DFT results

## MgO (F-43m)
HSE06@PBE results
computed E<sub>gap</sub>: 5.07 eV
lab value: MgO (Fm-3m): band gap = 7.8 eV